Simulation summary

We ran rev-vdW-DF2 on ordered Ba4BiAs0.5P0.5 in Amm2, No. 38 and found that its cell volume per atom is 42.3 Å^3/atom. We ran rSCAN on ordered Sn0.25Si0.75 in P-4m2, No. 115 and found that its cell volume per atom is 18.4 Å^3/atom. We ran DFT (PBEsol) on Cu2La in P6/mmm, No. 191 and found that its cell volume per atom is 19.9 Å^3/atom. In the lab, it shows a volume of 20.81 Å³/atom (diffraction). When CsCl-type LiHg in Pm-3m is calculated with AM05, the cell volume per atom is 17.7 Å^3/atom. In the lab, it shows a volume of 17.76 Å³/atom (diffraction). We ran DFT (PBEsol) on PdTh in Pnma, No. 62 and found that its cell volume per atom is 23.5 Å^3/atom. When it is measured, the volume is 24.25 Å³/atom (diffraction). We ran DFT (LDA) on ordered Hg0.75Zn0.25Se0.5Te0.5 in Pm, No. 6 and found that its cell volume per atom is 29.3 Å^3/atom. When N3Sc2Y in I4/mmm, No. 139 is calculated with DFT (PBEsol), the cell volume per atom is 12.3 Å^3/atom. We ran PET-OMat-S+D3(BJ) (machine-learned potential) on Ga5InTe6 in Cm, No. 8 and found that its cell volume per atom is 30.7 Å^3/atom. When InGaAl2O6 in R3 is calculated with DFT (PBEsol), the cell volume per atom is 9.8 Å^3/atom. We ran DFT (PBEsol) on CrB-type BNi and found that its cell volume per atom is 7.8 Å^3/atom. In the lab, it shows a volume of 8.02 Å³/atom (diffraction). We ran DFT (PBEsol) on CaMgO8Rh4 in F-43m, No. 216 and found that its cell volume per atom is 11.9 Å^3/atom. When Lu2ScAlO6 in R3 is calculated with BLYP, the cell volume per atom is 12.4 Å^3/atom.